DFT results

According to rev-vdW-DF2, MnPS<sub>3</sub> (manganese thiophosphate) (C2/m) has a max. atomic spin moment m<sub>s</sub> of 4.156 μB. Experimentally, it has an ordered moment of 4.43 μB (monoclinic layered, antiferromagnetic, for Mn, neutron powder diffraction). At the DFT (PBE) level, AlSb (aluminium antimonide) shows an average volume per atom of 30.3 Å³ per atom. Experimentally, it has a volume of 28.86 Å³/atom (diffraction). At the DFT (PBE) level, AgNiAl2 (R3m) shows a (ρλ)_ab of 8.915 10⁻¹⁶ Ω m² and a product of resistivity and electron mean free path along the c direction of 10.95 10⁻¹⁶ Ω m². At the SCAN level, SnCSi2O8 (C2) (-2.25% biaxial strain in the (001) plane, other dimensions held) shows an effective mass of electrons of 0.64 m_e. According to r²SCAN+rVV10, TaW<sub>2</sub>MoS<sub>8</sub> (Pmm2) (uniaxial [100] strain of -3%) has a largest W–ligand distance in the first coordination shell of 2.427 Å and a mean strain normal to the load axis of 0.550 %. According to DFT (LDA), ordered Zr<sub>0.5</sub>Ti<sub>0.5</sub>NiSi<sub>2</sub> (Pm) (biaxial ε<sub>∥</sub> = +4.5%, (010) plane) has a largest Ni–ligand distance in the first coordination shell of 2.678 Å and a relative change in the (010) interplanar spacing of -3.506 %. According to DFT (PBEsol), CaGe<sub>2</sub> (calcium digermanide) (Cmmm) has a mass per unit volume of 4.548 g/cm3, an avg. NN distance r<sub>NN</sub> of 2.692 Å, a length of lattice vector a of 4.546 Å, a b of 7.169 Å, a c lattice constant of 4.153 Å and a shortest interatomic distance involving Ca of 3.136 Å. At the MACE-MPA-0 (machine-learned potential) level, rock salt rubidium fluoride shows a polycrystalline longitudinal sound velocity of 3.294 km s⁻¹, a polycrystalline shear wave velocity of 1.859 km s⁻¹ and a θ<sub>D</sub>^el of 215.2 K. Experiment gives it a longitudinal speed of sound of 3.42 km/s (rock salt, polycrystal), a transverse speed of sound of 1.82 km/s (rock salt, polycrystal) and a Debye temperature of 228 K. At the DFT (PBEsol) level, W<sub>2</sub>AlN<sub>3</sub> (Immm) (at 12 gigapascals) shows an average volume per atom of 9.1 Å³ per atom. At the DFT (PBEsol) level, LaYSc<sub>2</sub>O<sub>6</sub> (P-3m1) shows an average volume per atom of 14.0 Å³ per atom. According to DFT (PBEsol), Hf2Ti5N7 (Immm) (-2.4% biaxial strain in the (001) plane) has a D(E) averaged from about 0.4 eV below to about 0.4 eV above E<sub>F</sub> of 0.370 states/eV per atom, an E<sub>strain</sub> of 22.35 meV per atom and a mean in-plane stress σ<sub>∥</sub> (positive = tensile) of -15.24 GPa. According to SevenNet-0+D3(BJ) (machine-learned potential), BiSb<sub>3</sub>SeTe<sub>5</sub> (Cm) (biaxial ε<sub>∥</sub> = +0.8%, (010) plane) has an average volume per atom of 31.3 Å³ per atom. At the revTPSS level, MgGeN<sub>2</sub> (magnesium germanium nitride) (P2<sub>1</sub>/c) (biaxial ε<sub>∥</sub> = +1%, (010) plane) shows an E<sub>strain</sub> of -0.175 meV per atom and a mean in-plane stress σ<sub>∥</sub> (positive = tensile) of 1.844 GPa. According to DFT (PBEsol), VSe (vanadium(II) selenide) (Cmcm) (applied [010]–[001] shear of +2.25%) has an avg. NN distance r<sub>NN</sub> of 2.537 Å, a d<sub>min</sub>(V–first shell) of 2.530 Å and a largest V–ligand distance in the first coordination shell of 2.583 Å. At the DFT (r2SCAN) level, ordered Sc<sub>0.25</sub>Ga<sub>0.25</sub>Al<sub>0.5</sub>N (P4/mmm) shows an average volume per atom of 9.5 Å³ per atom. At the DFT (PBEsol) level, HfZrNbN<sub>3</sub> (P3m1) (uniaxial [0001] strain of +4.5%) shows an average volume per atom of 11.4 Å³ per atom. At the rVV10 level, TiFeTe<sub>4</sub> (P2/m) (biaxial ε<sub>∥</sub> = -2%, (100) plane) shows a magnetic moment of 0.00 μB per atom. According to WC, Hf3TiN4 (Pm-3m) (-1.2% uniaxial strain along [111]) has a D(E) averaged from about 0.2 eV below to about 0.2 eV above E<sub>F</sub> of 0.357 states/eV per atom. At the GLLB-SC level, B6N5P (R3) (-2.4% biaxial strain in the (0001) plane) shows a directionally averaged hole effective mass (harmonic mean) of 0.741 m_e. At the LAK level, 2H-germanium shows an average volume per atom of 24.1 Å³ per atom. In experiments on Ge (Fd-3m), the volume is 22.63 Å³/atom (diffraction). According to DFT (r2SCAN), Cd2TeSe (P-4m2) (-1.2% biaxial strain in the (110) plane) has an average volume per atom of 31.7 Å³ per atom. According to DFT (r2SCAN), KLiNb2O6 (R3) has a calculated energy gap of 4.46 eV. At the EAM (force field) level, FeAu<sub>7</sub> (I4/mmm) (uniaxial [110] strain of +1%) shows an E<sub>strain</sub> of 0.313 meV per atom and a σ<sub>uniaxial</sub> (tensile > 0) of 0.631 GPa. At the PET-MAD-S 1.6 (machine-learned potential) level, Al<sub>6</sub>Sb<sub>5</sub>As (Pm) (uniaxial [100] strain of -3%) shows an average volume per atom of 28.0 Å³ per atom. According to hybrid DFT (HSE06), a nanosheet of GeSb<sub>2</sub>Te<sub>4</sub> (GST-124) (remark: doubtful) has an IP of 5.21 eV. According to DFT (LDA), HfSnS<sub>2</sub>Se<sub>2</sub> (P2/m) (biaxial ε<sub>∥</sub> = +1%, (100) plane) has a calculated energy gap of 0.00 eV. According to rigid-ion Morse (force field), ZnSnO<sub>3</sub> (zinc tin trioxide) (C2/m) (uniaxial [001] strain of +3%) has an E<sub>strain</sub> of 4.146 meV per atom and a σ<sub>uniaxial</sub> (tensile > 0) of 3.761 GPa. According to MACE-MPA-0 (machine-learned potential), Zr<sub>2</sub>V<sub>3</sub>Fe (R-3m) has an average volume per atom of 16.0 Å³ per atom. At the DFT (PBEsol) level, VWO<sub>5</sub> (Pmn2<sub>1</sub>) shows a magnetic moment of 0.11 μB per atom. At the DFT (PBE) level, vacancy-ordered double perovskite rubidium hexachloropalladate(IV) shows an average volume per atom of 29.3 Å³ per atom. Measurements on it find a volume of 27.69 Å³/atom (diffraction). At the revPBE level, TiNiSi2 (P4/mmm) shows a D(E) averaged from about 0.2 eV below to about 0.2 eV above E<sub>F</sub> of 0.481 states/eV per atom and an average Fermi velocity of 4.069 10⁵ m/s. At the r²SCAN0 level, ilmenite-type lithium metatantalate shows a calculated energy gap of 7.19 eV. When LiTaO3 (R3c) is measured, the band gap is 4.8 eV.